* PrBS<sub>3</sub> (P-1, #2): hybrid DFT (HSE06) (remark: 4f levels left out) computed least direct gap 3.27 eV
* NiRb<sub>2</sub>Sb<sub>2</sub> (Cmcm, #63): hybrid DFT (HSE06) computed least direct gap 1.44 eV
* Cd<sub>2</sub>SiTe<sub>4</sub> (I-42m, #121): HSE06 with spin-orbit coupling overall share of the conduction edge's spins on one axis in HSE06 50 %, valley splitting of the valence edge in HSE06 0.000 meV, excess of the least direct gap over the band gap with spin-orbit coupling in HSE06 0.02 eV
* CuCN (R3m, #160): hybrid DFT (HSE06) volume 23.0 Å³ per atom
* Ga<sub>5</sub>Ni (I4/mcm, #140): DFT (r2SCAN) shear modulus 53 GPa, Young's modulus 133 GPa
* Tl4ZrO4 (Pnnm), no spin: r2SCAN+rVV10 formation energy -1.68 eV per atom
* demicheleite-(I) (BiSI): r2SCAN+D4 formation energy -0.50 eV per atom [expt.: formation enthalpy = -120 kJ/mol (at 298 K, by electromotive force measurements)]
* RbBaCuC4 (I4mm): hybrid DFT (HSE06) volume 24.8 Å³ per atom
* ZnRh<sub>2</sub>Fe (Fm-3m, #225), double counting: fixed, kelvin: 600: PBEsol+DMFT at 600 K with a fixed double counting, paramagnetic paramagnet's gap by DMFT 0.0 eV, paramagnet's largest lasting local moment along one axis by DMFT 2.9 μB, largest instantaneous local moment along one axis by DMFT 3.08 μB
* SiH<sub>2</sub>Cl<sub>2</sub> (Cmcm, #63): hybrid DFT (HSE06) computed band gap 6.84 eV
* Sn<sub>3</sub>Ir<sub>3</sub>Hf<sub>2</sub>Lu (I-4m2, #119): DFT (r2SCAN) formation energy -0.78 eV per atom
* ThSCl (Pmmn, #59): the learned potential PET-MAD, at its own relaxed structure and not DFT's volume, as a learned potential alone relaxes it 29.59 Å³ per atom, formation energy, as a learned potential alone relaxes it -2.203 eV per atom, energy above rivals, as a learned potential alone relaxes it 138 meV per atom
* KScSe2 (R-3m): DFT-PBE density 3.79 g/cm³, cohesive energy 4.18 eV/atom
* CsSnI3 (P63/mmc): hybrid DFT (HSE06) computed band gap 1.69 eV
* W<sub>2</sub>MgRb<sub>2</sub>O<sub>8</sub> (C2/m, #12): DFT (r2SCAN) computed band gap 5.38 eV
* BiLuO<sub>2</sub>I<sub>2</sub> (P4mm, #99): r2SCAN+rVV10 density 7.88 g/cm³, energy above competing phases 62 meV/atom, cohesive energy 4.64 eV/atom